DFT results

We ran DFT-r2SCAN on LiAgIn2Te4 in Pc and found that its bulk modulus is 32 GPa.

We ran DFT-r2SCAN on Ba2Pd(PO4)2 in C2/m and found that its bulk modulus is 67 GPa.

We ran DFT-r2SCAN on ErTaO4 in P2/c and found that its bulk modulus is 163 GPa.

We ran r²SCAN+U on Ni3SiO6 in R3 and found that its bulk modulus is 227 GPa.

We ran DFT-r2SCAN on Pb7Mn2Si6O21 in R-3 and found that its bulk modulus is 54 GPa.

When ZnNi4O8 in Imm2 is calculated with r²SCAN+U, the bulk modulus is 154 GPa.

When AlIr2O6 in P4_2/mnm is calculated with DFT-r2SCAN, the bulk modulus is 274 GPa.

We ran DFT-r2SCAN on FeCo2Ni3 in Cmmm and found that its bulk modulus is 214 GPa.

When HgGaAlGeAs4 in P-42_1m is calculated with DFT-r2SCAN, the bulk modulus is 68 GPa.

We ran r²SCAN+U+rVV10 on Cu(CO)(BF4) in R3m and found that its bulk modulus is 12 GPa.

When Hg2Si3S8 in P-4 is calculated with r²SCAN+rVV10, the bulk modulus is 38 GPa.

We ran DFT-r2SCAN on HfWRe2N6 in C222_1 and found that its bulk modulus is 254 GPa.

When Ti4Be2ZnB4 in Cmmm is calculated with DFT-PBEsol, the bulk modulus is 180 GPa.

When Sc5S4Cl2 in P-3m1 is calculated with DFT-r2SCAN, the bulk modulus is 38 GPa.

When Fr2Si4O9 in C2/m is calculated with DFT-r2SCAN, the bulk modulus is 26 GPa.

When Ni4SiP7 in R3 is calculated with DFT-r2SCAN, the bulk modulus is 152 GPa.

When Ag3InO6 in C2/m is calculated with DFT-r2SCAN, the bulk modulus is 112 GPa.

We ran DFT-r2SCAN on KBaTlGe in F-43m and found that its bulk modulus is 27 GPa.

We ran r²SCAN+U on cuprous chromite in R-3m and found that its bulk modulus is 170 GPa. In the lab, it shows a bulk modulus of 156.7 GPa (powder, high-pressure X-ray diffraction).

We ran DFT-r2SCAN on Sr6NiIn2 in P-62m and found that its bulk modulus is 23 GPa.

When MgSc6SiO12 in R-3 is calculated with DFT-r2SCAN, the bulk modulus is 183 GPa.

We ran DFT-r2SCAN on YCu3 in Pmmn (treated as non-magnetic) and found that its bulk modulus is 92 GPa.

When TlBi3 in Pm-3m is calculated with r²SCAN+rVV10, the bulk modulus is 50 GPa.

When In2TaW3O12 in Pn-3m is calculated with r²SCAN+rVV10, the bulk modulus is 235 GPa.

We ran DFT-r2SCAN on CaTh2CuAs3Te in C2 and found that its bulk modulus is 65 GPa.

We ran DFT-PBEsol on V-phase Sc2AlSi2 and found that its bulk modulus is 108 GPa.

When CsBaP in Pnma is calculated with DFT-r2SCAN, the bulk modulus is 22 GPa.

When yttrium tungstate in R-3c is calculated with DFT-r2SCAN, the bulk modulus is 49 GPa.

When Ba4PbBi2 in I-42d is calculated with DFT-r2SCAN, the bulk modulus is 25 GPa.

We ran r²SCAN+rVV10 on LiSrGa2AlN4 in P4_2/m and found that its bulk modulus is 134 GPa.

We ran r²SCAN+U on Mn2FeO3 in I-4m2 and found that its bulk modulus is 114 GPa.

When BaBiFeTiO6 in Pmc2_1 is calculated with r²SCAN+U, the bulk modulus is 101 GPa.